Computed values

DFT-PBE run on hafnium diselenide (HfSe2) (space group Fm-3m) finished: volume per atom = 23.8 A^3/atom
rVV10 run on Ga2AlBP4 (space group Pmm2) finished: volume per atom = 22.6 A^3/atom
DFT-r2SCAN run on LaScB2O6 (space group R-3), -0.75% uniaxial strain along [11-20] finished: volume per atom = 11.8 A^3/atom
SevenNet-l3i5 (machine-learned potential) run on Cu3VSeS3 (space group R3m) finished: volume per atom = 20.4 A^3/atom
PW91 run on Ag-Pt compound Ag3Pt (space group Pm-3m) finished: volume per atom = 17.1 A^3/atom
DFT-PBE run on CdMnO2 (cadmium manganese oxide) (space group R-3m), at 5 GPa finished: volume per atom = 12.0 A^3/atom
PET-OMat-S (machine-learned potential) run on Ta4RuN5 (tantalum ruthenium nitride) (space group P-6m2) finished: volume per atom = 10.9 A^3/atom
DFT-PBE run on CsPbClI2 (space group Pmmm) finished: volume per atom = 45.6 A^3/atom
DFT-PBE run on Pt5Ni3Ge2Si6 (space group Pm), -1.2% uniaxial strain along [100] finished: volume per atom = 14.5 A^3/atom
PBE+D3 run on α-tin monoxide, -2.25% biaxial strain in the (001) plane finished: volume per atom = 18.1 A^3/atom; vs measured: unstrained SnO (P4/nmm): volume = 18.13 Å³/atom (296 K, diffraction)
GFN1-xTB (tight binding) run on SiGe (space group P3m1), at 4 GPa finished: volume per atom = 22.1 A^3/atom
DFT-PBEsol run on ScAlN2 (scandium aluminum nitride) (space group P3m1), -3.6% uniaxial strain along [11-20] finished: volume per atom = 12.1 A^3/atom